Benchmark for RbPO3 (P21/c)

Formation energy: calculated: DFT (r2SCAN) -2.447 eV/atom; hybrid DFT (HSE06) -2.351 eV/atom; MACE-MPA-0 (machine-learned potential) -2.427 eV/atom; r2SCAN+rVV10 -2.488 eV/atom; DFT-PBEsol -2.327 eV/atom; r2SCAN+D3(BJ)-ATM -2.478 eV/atom; DFT-PBE -2.249 eV/atom | measured: -1237 kJ/mol, or -2.565 eV/atom (formation enthalpy, 298.15 K, National Bureau of Standards evaluation of decomposition pressures)
Volume: calculated: hybrid DFT (HSE06) 17.14 Å³/atom; r2SCAN+D3(BJ)-ATM 16.28 Å³/atom; DFT-PBEsol 16.56 Å³/atom; DFT (r2SCAN) 16.59 Å³/atom; DFT-PBE 17.64 Å³/atom; MACE-MPA-0 (machine-learned potential) 17.74 Å³/atom; r2SCAN+rVV10 16.06 Å³/atom | measured: 16.50 Å³/atom (diffraction)